The (11-20) face of Sc<sub>4</sub>Ir<sub>3</sub>Ag (space group #166) (d<sub>slab</sub> = 9.1 Å) was studied in hybrid DFT (HSE06), where its calculated band-gap energy equals 0.00 eV.
Within hybrid DFT (HSE06), the (10-10) surface of CsCaI3 (space group R-3c) (10.0 Å film) is found to have a calculated band-gap energy of 4.79 eV.
Hf<sub>3</sub>Co<sub>2</sub>NiSi<sub>3</sub> (space group #156) was studied in hybrid DFT (HSE06), where its calculated band-gap energy equals 0.00 eV.
Within hybrid DFT (HSE06), the (11-20) face of PdNiIn<sub>2</sub>Bi (space group #156) (d<sub>slab</sub> = 6.7 Å) is found to have a calculated band-gap energy of 0.00 eV.
A (100) film of FePt2Ni8 (about 12 Å thick (on the ordered crystal's own axes)) was studied in DFT (r2SCAN), where its calculated band-gap energy equals 0.00 eV.
Within hybrid DFT (HSE06), the (110) face of PtGaAl<sub>4</sub> (space group #141) (d<sub>slab</sub> = 10.5 Å) is found to have a calculated band-gap energy of 0.00 eV.
Within DD-r2SCANH, tetragonal SrSnO3 (space group I4/mcm) is found to have a calculated band-gap energy of 4.53 eV. In the lab, SrSnO3 (Pnma) shows a band gap of 4.1 eV.
Cd<sub>2</sub>SnGeP<sub>3</sub>As (space group #1) was studied in DFT (r2SCAN), where its calculated band-gap energy equals 0.74 eV.